Ta3Al2C3Si2 (space group R3m), +1.5% biaxial strain in the (10-10) plane, other dimensions held | DFT (PBEsol) | mean nearest-neighbour distance 2.242 Å | d_min(C–first shell) 2.054 Å | longest C bond length in the first coordination shell 2.275 Å
Mg (space group Fm-3m) | EAM (force field) | bulk modulus 38 GPa; vs experimental value: Mg (hcp, P63/mmc): bulk modulus = 35 GPa (298 K)
AgPbAs (space group P42/mmc) | DFT (PBEsol) | unit-cell edge length a 4.882 Å | lattice parameter c 6.878 Å | mass density 7.902 g/cc | mean nearest-neighbour distance 2.622 Å | d_min(Ag–first shell) 2.441 Å | longest Ag bond length in the first coordination shell 2.441 Å
CdZnS2 (space group P-4m2), (110) plane strained biaxially by +0.5% | PBE+D3 | volume 22.2 Å³ per atom
MgBi2TiO6 (space group R-3), (0001) plane strained biaxially by +1.5% | hybrid DFT (HSE06) | calculated bandgap 3.72 eV
delafossite CuInO2 | DFT (LDA) | lowest optical phonon frequency at Γ (imaginary shown as negative) 121.1 cm-1
MgHfBi2 (space group R-3m) | PET-OMAD-S (machine-learned potential) | shear modulus (VRH average) 21.65 GPa | VRH Young's modulus 57.61 GPa | elastic constant C11 85.38 GPa | elastic constant C12 33.02 GPa | elastic constant C13 48.97 GPa | elastic constant C33 79.36 GPa
CdMgS2 (space group P3m1) | PBE+D3 (remark: doubtful: it includes the strain energy of another functional's geometry) | formation energy -1.12 eV per atom
β-Si3N4, (10-10) plane strained biaxially by +0.5% | GFN1-xTB (tight binding) | harmonic mean of the directional hole effective masses 1.666 m₀ | total energy per atom referenced to zero strain 0.608 meV per atom | half-trace of the in-plane stress tensor (compression negative) 1.712 GPa
Ti2Si2S4TeSe3, sheet, on the lattice of Sn2Si2S4TeSe3 | DFT (PBEsol) (remark: doubtful: a control may not isolate what it is meant to, or may not be quite as described) | mean density of states in a window of roughly ±0.2 eV centred on EF 0.185 states/eV per atom
Sr2TiTaO6 (space group P4/mmm), +1.5% [100] uniaxial strain | WC | volume 12.6 Å³ per atom
Ga2AsCl (space group Pmn2_1), (001) plane strained biaxially by -2% | PET-MAD-S 1.6 (machine-learned potential) | total energy per atom referenced to zero strain 3.161 meV per atom | half-trace of the in-plane stress tensor (compression negative) -0.909 GPa
ZnSiO3 (space group C2/m) | GLLB-SC | electron effective mass 0.38 m₀
Si2CGe (space group R3m), (0001) plane strained biaxially by +0.5% | DFT (LDA) | volume 14.6 Å³ per atom
Ca4BiAs (space group I4mm), under 2 GPa pressure | DFT (r2SCAN) (remark: doubtful: the gap is so narrow that the bands may be crossed or inverted) | calculated direct band gap 0.072 eV
CuPt-ordered GaAlAs2 | PBE+D3(BJ) | volume 23.0 Å³ per atom
Y2ScInN4 (space group C2/m) | PET-MAD-S 1.6+D3(BJ) (machine-learned potential) (remark: without LO-TO splitting) | highest-frequency Γ mode without LO–TO splitting 585 cm-1
CrBr2 (space group P-3m1), under 3 GPa pressure | DFT (LDA) (remark: doubtful) | enthalpy difference with respect to the C2/m structure -0.480 meV per atom
LaBiAl2O6 (space group R32) | MACE-MPA-0 (machine-learned potential) (remark: without LO-TO splitting) | highest-frequency Γ mode without LO–TO splitting 706 cm-1
Li2TaAsO6 (space group P4/m) | PET-OMat-S (machine-learned potential) | shear modulus (VRH average) 111.4 GPa | VRH Young's modulus 271.9 GPa | elastic constant C11 275.4 GPa | elastic constant C12 123.6 GPa | elastic constant C13 59.22 GPa | elastic constant C33 433.0 GPa
PbZn4Se5 (space group I4/mmm), under 4.5 GPa pressure | DFT (PBE) | (V − V0)/V0 -6.467 %
ZnSnO2 (space group I4mm) | DFT (PBE) | volume 16.5 Å³ per atom
CdZnSeTe (space group Pmm2), (100) plane strained biaxially by -1.6% | BLYP+D3 (remark: without LO-TO splitting) | highest-frequency Γ mode without LO–TO splitting 197 cm-1
PtNiSi2 (space group P2_1) | TPSS | volume 13.5 Å³ per atom
YSbO4 (space group I4_1/amd) | DFT (LDA) | volume 14.2 Å³ per atom
cubic perovskite PbTiO3, Pm-3m starting model | TPSS | volume 12.2 Å³ per atom; vs experimental value: PbTiO3 (P4mm): volume = 12.67 Å³/atom (158 K, diffraction)
In4S3Te3 (space group Cm), -1% biaxial strain in the (100) plane | PBE+D3(BJ) | unit-cell edge length a 19.28 Å | lattice parameter b 3.994 Å | lattice parameter c 6.949 Å | mass density 5.875 g/cc | mean nearest-neighbour distance 2.612 Å | d_min(S–first shell) 2.466 Å
Ti3Al3C5 (space group P6_3/mmc), (0001) plane strained biaxially by +1% | DFT (r2SCAN) | mean density of states in a window of roughly ±0.4 eV centred on EF 0.126 states/eV per atom | total energy per atom referenced to zero strain 3.484 meV per atom | half-trace of the in-plane stress tensor (compression negative) 5.251 GPa
Ge5SnN8 (space group Pm), +1% biaxial strain parallel to (100), zero out-of-plane strain | hybrid DFT (HSE06) | calculated direct band gap 2.526 eV
SnPbSTe (space group R3m) | DFT (PBE) (remark: without LO-TO splitting) | highest-frequency Γ mode without LO–TO splitting 223 cm-1
WMo3S8 (space group Imm2), +3% biaxial strain in the (010) plane, other dimensions held | PBE+D3(BJ) | harmonic mean of the directional hole effective masses 0.625 m₀ | total energy per atom referenced to zero strain 25.89 meV per atom | half-trace of the in-plane stress tensor (compression negative) 7.766 GPa
Zr10Al6O (space group P-31m) | DFT (PBE) | mean density of states in a window of roughly ±0.4 eV centred on EF 0.869 states/eV per atom